Simulation summary

1. φ-AgIn₂: LDA heat of formation -0.06 eV/atom
2. B2 AlPt (Pm3̄m, no. 221): revPBE heat of formation -0.93 eV/atom [experiment: AlPt (P213): formation enthalpy = -199.9 kJ/mol, or -1.036 eV/atom (quoted from the de Boer and Pretorius compilations)]
3. rock-salt ZrN (Fm3̄m, no. 225): r2SCAN heat of formation -1.94 eV/atom [experiment: formation enthalpy = -87 kcal/mol (298 K)]
4. Hf3TaC4 (Pm-3m): PBEsol heat of formation -0.97 eV/atom